Computed values

- CsLuC2O6 in C2/c, #15, +1% [100] uniaxial strain: HSE06@PBE calculated smallest direct gap 6.734 eV
- HfF2I2 in Cmmm, #65, -0.8% [100] uniaxial strain: HSE06@PBE calculated smallest direct gap 2.893 eV
- In2SeS in P-6m2, #187, (0001) in-plane biaxial strain of +1.5%: PBE0@PBE calculated smallest direct gap 1.561 eV
- CaB2I8 in P-3m1, #164: vdW-DF calculated smallest direct gap 1.430 eV
- S in P3121, +2.25% biaxial strain in the (0001) plane, other dimensions held: LDA calculated smallest direct gap 2.095 eV
- NaLaZr2O6 in Fm-3m, #225: rSCAN calculated smallest direct gap 3.122 eV
- Cu2InGaO4 in P-3m1, #164, +1.5% [0001] uniaxial strain, lateral dimensions fixed: GW (G₀W₀@PBE) calculated smallest direct gap 2.087 eV
- selenium disulfide (SeS2) in C2, #5, (010) in-plane biaxial strain of -2%: PBE0 calculated smallest direct gap 3.381 eV
- Bi2OTe2 in P4/nmm: r2SCAN+rVV10 calculated smallest direct gap 0.973 eV
- cubic STO in Pm-3m, #221, -1.2% [111] uniaxial strain: TPSS calculated smallest direct gap 2.390 eV [experimental value: unstrained SrTiO3 (Pm-3m): smallest direct gap = 3.85 eV (spectroscopic ellipsometry at room temperature)]
- cesium bromide (CsBr) in Fm-3m, #225, fixed CsCl cell: GW (G₀W₀@PBE) calculated smallest direct gap 7.040 eV [experimental value: unstrained CsBr (CsCl type, Pm-3m): band gap = 7.3 eV (mostly low-temperature values)]
- La2Se2HI in Pmm2, #25, (100) in-plane biaxial strain of -1%: HSE06@PBE calculated smallest direct gap 1.254 eV
- PZT 50/50 (Pb2ZrTiO6) in P4/mmm, #123: WC calculated smallest direct gap 2.193 eV
- MgZnSe2 in R3m, #160, -1.5% [0001] uniaxial strain: GLLB-SC calculated smallest direct gap 2.911 eV
- Zn2SSe in P3m1, #156, biaxially strained by +3% in the (0001) plane, cell otherwise fixed: HSE06@PBE calculated smallest direct gap 2.361 eV
- strontium sulfite (SrSO3) in P2_1/m, #11: PBEsol calculated smallest direct gap 4.318 eV
- wurtzite GaAs in P63mc: PBE+D3(BJ) calculated smallest direct gap 0.415 eV [experimental value: GaAs (cubic, F-43m): band gap = 1.4 eV (298 K)]
- In2GaAlN4 in R3m: B3LYP calculated smallest direct gap 1.803 eV
- HfTeF2 in P4/mmm, #123, (001) in-plane biaxial strain of -1%: B3LYP calculated smallest direct gap 0.923 eV
- GaP in R-3m, -0.75% biaxial strain in the (0001) plane: PBEsol calculated smallest direct gap 1.243 eV [experimental value: unstrained GaP (phase not stated): smallest direct gap = 2.76 eV (first direct optical transition)]
- SnHf3O8 in P3m1, #156, (0001) in-plane biaxial strain of +1.6%: PBEsol calculated smallest direct gap 3.920 eV
- Ga4Te2SeS in P3m1, #156: LDA+SOC (remark: doubtful: the gap is so narrow that the bands may be crossed or inverted) calculated smallest direct gap 0.080 eV
- KYSi2O6 in P4/mmm, #123, under an applied pressure of 4 GPa: vdW-DF-C09 calculated smallest direct gap 4.570 eV
- BaPbHf2O6 in P4/mmm, #123, under an applied pressure of 2.5 GPa: PBEsol calculated smallest direct gap 3.575 eV
- CrMo3O12 in Pm, #6, -0.5% [010] uniaxial strain: vdW-DF2 calculated smallest direct gap 1.363 eV
- CaSn2ZnO4 in P4mm, #99, under an applied pressure of 2 GPa: HSE06 calculated smallest direct gap 2.459 eV
- BiSb5Se3Te6, 2D form, -1.5% uniaxial strain along the shortest lattice vector: revPBE+D3(BJ) calculated smallest direct gap 0.955 eV
- ideal β-cristobalite germania: HSE06 calculated smallest direct gap 4.811 eV [experimental value: GeO2 (rutile, P42/mnm): band gap = 4.6 eV (single crystal, spectroscopic ellipsometry)]
- InGaTe2, 2D form: HSE06@PBE calculated smallest direct gap 1.856 eV
- TiSnS4 in P-3m1, #164, (0001) in-plane biaxial strain of +1.2%: PBE+D3(BJ) calculated smallest direct gap 0.430 eV
- CdZnS2 in P-4m2: PBEsol calculated smallest direct gap 1.170 eV
- HfSnO4 in P2_1/c, #14, +2% [001] uniaxial strain: HSE06@PBE calculated smallest direct gap 4.302 eV